{"formula": "Ti₂AlN", "sg": "P6₃/mmc", "case": "-1% biaxial strain in the (0001) plane", "xc": "DFT (PBEsol)", "cell volume per atom [Å³/atom]": 12.7}
{"formula": "Pd₅CdAs", "sg": "P4/mmm", "xc": "r2SCAN meta-GGA", "phonon-limited basal-plane resistivity at 300 K [μΩ-cm]": 9.039, "ρc (phonon-limited, 300 K) [μΩ-cm]": 7.749, "e-ph coupling constant": 0.169, "electron mean free path λ (300 K) [nm]": 18.80}
{"formula": "zinc-blende CdTe", "sg": "F4̄3m", "xc": "r2SCAN meta-GGA", "cell volume per atom [Å³/atom]": 35.2, "experiment": "volume 34.01 Å³/atom (diffraction)"}
{"formula": "WC-type NbN", "sg": "P-6m2", "case": "-3% uniaxial strain along [11-20], other dimensions held", "xc": "DFT (PBEsol)", "density of states N(E) averaged over approximately EF ± 0.2 eV [states/eV per atom]": 0.110, "energy difference ΔE with respect to the unstrained lattice [meV/atom]": 19.59, "tension-positive uniaxial stress [GPa]": -20.18}